Compound & Symmetry & System & Theory & Atomic volume [A^3/atom] & observed \\
\hline
AsS2 & C2/m & - & rev-vdW-DF2 & 21.2 & - \\
Hf$_5$Pd & No. 65 & - & optPBE-vdW & 20.9 & - \\
Al$_3$CuNiPt & No. 25 & - & r²SCAN & 15.9 & - \\
C$_5$H$_{11}$NO$_5$ & No. 9 & - & CHGNet 0.3.0+D3(BJ) (machine-learned potential) & 7.9 & volume 8.36 Å³/atom (122 K, diffraction) \\
D022 tantalum trialuminide & - & - & WC & 15.6 & volume 15.75 Å³/atom (293 K, diffraction) \\
RuAgF6 & P-31c & at 5 GPa & SevenNet-0 (machine-learned potential) & 13.0 & - \\
Nb3MoAs6 & Cm & at 12 GPa & GGA-PBEsol & 16.6 & - \\
O$_8$Sr$_3$Ta$_2$ & No. 166 & -1% uniaxial strain parallel to [1$\bar{1}$00] & r²SCAN & 15.7 & - \\